We ran LDA (VWN) on monoclinic Ti₂ZrMoGe₄ in C2/m and found that its electronic density of states near the Fermi level (within about 0.2 eV) is 0.552 states/eV per atom.
When rhombohedral ordered NiGe₀.₂₅Si₀.₇₅ in R3 is calculated with LDA (remark: doubtful: it includes the strain energy of another functional's geometry), the E_form is -0.4 eV/atom.
When trigonal ordered Ga₀.₅Al₀.₅P₀.₅Sb₀.₅ in P3m1 is calculated with PBEsol, the mean atomic volume is 25 A^3/atom.
We ran SevenNet-l3i5 (machine-learned potential) on monoclinic InGa₂Al₃P₆ in Cm (remark: without LO-TO splitting) and found that its highest-frequency Γ mode without LO–TO splitting is 409 cm-1.
We ran r2SCAN on orthorhombic MnFeNi₂ in Pmmm and found that its electronic density of states near the Fermi level (within about 0.2 eV) is 0.554 states/eV per atom, its average band velocity magnitude at EF is 4.600 10⁵ m/s, its degree of spin polarisation around EF is -49.70 % and its largest local magnetic moment (spin contribution) is 3.763 μ_B.
When trigonal Zr₂Si₃C₃Sn₂ in P3m1 is calculated with PBE, the electronic density of states near the Fermi level (within about 0.2 eV) is 0.527 states/eV per atom.
When monoclinic NbSnTe₄ in P2/m is calculated with PBE+D3(BJ), the electronic density of states near the Fermi level (within about 0.2 eV) is 0.467 states/eV per atom.
Experimentally, GaSb (F-43m) has a shear modulus of 34.2 GPa (isotropic average of measured elastic constants), a Young's modulus of 88 GPa (zincblende, isotropic polycrystal average), a C11 of 88.34 GPa (single crystal, 300 K), a C12 of 41.2 GPa (302 K, ultrasonic pulse-echo), a C44 of 43.16 GPa (single crystal, 298 K) and a Poisson's ratio of 0.248 (isotropic average of measured elastic constants). We ran LDA on GaSb and found that its Voigt–Reuss–Hill shear modulus is 32.17 GPa, its Young's modulus E in the Hill approximation is 80.23 GPa, its elastic constant C11 is 83.04 GPa, its elastic constant C12 is 37.77 GPa, its elastic constant C44 is 40.71 GPa and its Poisson's ratio (Hill) is 0.247.